Formula; Space group; Case; measured; Theory; Result
scheelite-type calcium molybdate; -; -; band gap = 3.87 eV (powder, optical band gap); DFT-HSE06; calculated E_gap 5.05 eV
NbNi3; R-3m; -; NbNi3 (δ): formation enthalpy = -130 kJ/mol; SevenNet-l3i5 (machine-learned potential); formation energy from the elements -0.26 eV atom⁻¹
Bi2O2Te; I4/mmm; +2.4% biaxial strain in the (100) plane; -; SCAN+rVV10; cell volume per atom 20.7 Å³/atom
PbTiGeO5; C2/c; pressurized to 4 GPa; -; DFT-PBEsol; median optical excitation energy 5.915 eV